Simulation summary

formula  space group  method  remark  result  measured
Y4B  Cmcm  DFT-r2SCAN  -  maximum magnetic moment on an individual atom 0.44 μB; μ0M 0.17 T; unsigned degree of spin polarisation at EF 5 %; energy of the lowest non-ferromagnetic order relative to the ferromagnetic state 5 meV per magnetic atom  -
RuSrO3  Pnma  DFT-r2SCAN  -  maximum magnetic moment on an individual atom 1.13 μB; μ0M 0.38 T; unsigned degree of spin polarisation at EF 100 %; energy of the lowest non-ferromagnetic order relative to the ferromagnetic state 81 meV per magnetic atom  ordered moment = 1.4 μB (for Ru, neutron powder diffraction), saturation magnetisation = 0.201 T (orthorhombic perovskite, low-temperature value)
ZrV2O5  C2/c  r2SCAN+U  -  maximum magnetic moment on an individual atom 1.47 μB; μ0M 0.00 T; energy of the lowest non-ferromagnetic order relative to the ferromagnetic state -1 meV per magnetic atom  -
Fe9(OH)27·5H2O  P1  r2SCAN+U+rVV10  -  maximum magnetic moment on an individual atom 4.03 μB; μ0M 0.09 T; energy of the lowest non-ferromagnetic order relative to the ferromagnetic state -116 meV per magnetic atom  -
VTi3Li2N6  Pm  DFT-r2SCAN  -  maximum magnetic moment on an individual atom 0.36 μB; μ0M 0.00 T; energy of the lowest non-ferromagnetic order relative to the ferromagnetic state -33 meV per magnetic atom  -
V2SrO4Se2  P21  DFT-r2SCAN  the magnetic order is undecided  maximum magnetic moment on an individual atom 1.05 μB; μ0M 0.15 T; unsigned degree of spin polarisation at EF 99 %; energy of the lowest non-ferromagnetic order relative to the ferromagnetic state 0.0 meV per magnetic atom  -
KFeH4P4O14  P-1  r2SCAN+U+rVV10  -  maximum magnetic moment on an individual atom 4.09 μB; μ0M 0.00 T; energy of the lowest non-ferromagnetic order relative to the ferromagnetic state -2 meV per magnetic atom  -
V2LaLi2O6  P4/mmm  DFT-r2SCAN  -  maximum magnetic moment on an individual atom 1.09 μB; μ0M 0.00 T; unsigned degree of spin polarisation at EF 0.00 %; energy of the lowest non-ferromagnetic order relative to the ferromagnetic state -40 meV per magnetic atom  -
ferrotapiolite (Ta2FeO6)  -  r2SCAN+U+rVV10  -  maximum magnetic moment on an individual atom 3.48 μB; μ0M 0.00 T; energy of the lowest non-ferromagnetic order relative to the ferromagnetic state -3 meV per magnetic atom  ordered moment = 4.08 μB (for Fe)
scacchite (MnCl2)  R-3m  r2SCAN+U+rVV10  -  maximum magnetic moment on an individual atom 4.50 μB; μ0M 0.00 T; energy of the lowest non-ferromagnetic order relative to the ferromagnetic state -1 meV per magnetic atom  -
V3TaBa4O12  Immm  DFT-r2SCAN  the magnetic order is undecided  maximum magnetic moment on an individual atom 1.23 μB; μ0M 0.00 T  -
SnCrSrAs2  R3m  DFT-r2SCAN  -  maximum magnetic moment on an individual atom 3.53 μB; μ0M 0.36 T; unsigned degree of spin polarisation at EF 100 %; energy of the lowest non-ferromagnetic order relative to the ferromagnetic state 11 meV per magnetic atom  -
TiSi2O5  P1  r2SCAN+U  the magnetic order is undecided  maximum magnetic moment on an individual atom 0.69 μB; μ0M 0.11 T; energy of the lowest non-ferromagnetic order relative to the ferromagnetic state 0.0 meV per magnetic atom  -
ZnNi2ZrO5  P21/c  r2SCAN+U  -  maximum magnetic moment on an individual atom 1.68 μB; μ0M 0.00 T; energy of the lowest non-ferromagnetic order relative to the ferromagnetic state -79 meV per magnetic atom  -
NaCoTaO4  Pc  r2SCAN+U  the magnetic order is undecided  maximum magnetic moment on an individual atom 2.46 μB; μ0M 0.08 T; energy of the lowest non-ferromagnetic order relative to the ferromagnetic state -51.2 meV per magnetic atom  -
Ni2SiO4  P63mc  r2SCAN+U  -  maximum magnetic moment on an individual atom 1.72 μB; μ0M 0.00 T; energy of the lowest non-ferromagnetic order relative to the ferromagnetic state -3 meV per magnetic atom  Ni2SiO4 (Pnma): ordered moment = 2.08 μB (for Ni, the larger of two sites' moments, at 2 K, by neutron diffraction, on a powder)
GaMn2Li2Te5  C2  DFT-r2SCAN  -  maximum magnetic moment on an individual atom 4.26 μB; μ0M 0.34 T; unsigned degree of spin polarisation at EF 100 %; energy of the lowest non-ferromagnetic order relative to the ferromagnetic state 30 meV per magnetic atom  -
MoY2N3  Cmcm  DFT-r2SCAN  -  maximum magnetic moment on an individual atom 1.35 μB; μ0M 0.00 T; energy of the lowest non-ferromagnetic order relative to the ferromagnetic state -256 meV per magnetic atom  -
Cr2SnBi4  P4/mbm  r2SCAN+rVV10  -  maximum magnetic moment on an individual atom 3.79 μB; μ0M 0.00 T; unsigned degree of spin polarisation at EF 0.00 %; energy of the lowest non-ferromagnetic order relative to the ferromagnetic state -77 meV per magnetic atom  -
CoWO7Se  Pbcm  r2SCAN+U+rVV10  -  maximum magnetic moment on an individual atom 2.58 μB; μ0M 0.00 T; energy of the lowest non-ferromagnetic order relative to the ferromagnetic state -6 meV per magnetic atom  -
FeF4  I41md  DFT-HSE06  -  maximum magnetic moment on an individual atom 3.13 μB; μ0M 0.00 T; energy of the lowest non-ferromagnetic order relative to the ferromagnetic state -9 meV per magnetic atom  -
NaCa5MgNi3O12  C2  DFT-r2SCAN  -  maximum magnetic moment on an individual atom 1.90 μB; μ0M 0.00 T; energy of the lowest non-ferromagnetic order relative to the ferromagnetic state -2 meV per magnetic atom  -
AuPdV  Ama2  DFT-r2SCAN  -  maximum magnetic moment on an individual atom 1.96 μB; μ0M 0.00 T; unsigned degree of spin polarisation at EF 0.00 %; energy of the lowest non-ferromagnetic order relative to the ferromagnetic state -153.5 meV per magnetic atom  -
NiMg3Sb  R3m  r2SCAN+rVV10  the magnetic order is undecided  maximum magnetic moment on an individual atom 0.43 μB; μ0M 0.02 T; unsigned degree of spin polarisation at EF 12 %; energy of the lowest non-ferromagnetic order relative to the ferromagnetic state 3 meV per magnetic atom  -
ScMnMgO4  P43  r2SCAN+U  the magnetic order is undecided  maximum magnetic moment on an individual atom 4.04 μB; μ0M 0.22 T; energy of the lowest non-ferromagnetic order relative to the ferromagnetic state -1 meV per magnetic atom  -
IrMgO4  Pnc2  DFT-r2SCAN  -  maximum magnetic moment on an individual atom 0.76 μB; μ0M 0.00 T; energy of the lowest non-ferromagnetic order relative to the ferromagnetic state -92 meV per magnetic atom  -
IrSnO4  Cmmm  DFT-r2SCAN  the magnetic order is undecided  maximum magnetic moment on an individual atom 0.42 μB; μ0M 0.00 T; unsigned degree of spin polarisation at EF 0.00 %; energy of the lowest non-ferromagnetic order relative to the ferromagnetic state -6 meV per magnetic atom  -
RhFeO3  Pna21  r2SCAN+U  -  maximum magnetic moment on an individual atom 3.88 μB; μ0M 0.00 T; energy of the lowest non-ferromagnetic order relative to the ferromagnetic state -115 meV per magnetic atom  -
CoTi2Zr  P4/mmm  DFT-r2SCAN  the magnetic order is undecided  maximum magnetic moment on an individual atom 1.40 μB; μ0M 0.17 T; unsigned degree of spin polarisation at EF 5 %; energy of the lowest non-ferromagnetic order relative to the ferromagnetic state 3 meV per magnetic atom  -
PtTa  Pmma  DFT-r2SCAN  the magnetic order is undecided  maximum magnetic moment on an individual atom 0.25 μB; μ0M 0.00 T; unsigned degree of spin polarisation at EF 0.00 %; energy of the lowest non-ferromagnetic order relative to the ferromagnetic state -3 meV per magnetic atom  -
TcCCl7  P-1  r2SCAN+rVV10  -  maximum magnetic moment on an individual atom 1.85 μB; μ0M 0.00 T; energy of the lowest non-ferromagnetic order relative to the ferromagnetic state -3 meV per magnetic atom  -
Rb2FeAl3  C2/m  DFT-r2SCAN  -  maximum magnetic moment on an individual atom 1.61 μB; μ0M 0.00 T; unsigned degree of spin polarisation at EF 0.00 %; energy of the lowest non-ferromagnetic order relative to the ferromagnetic state -395 meV per magnetic atom  -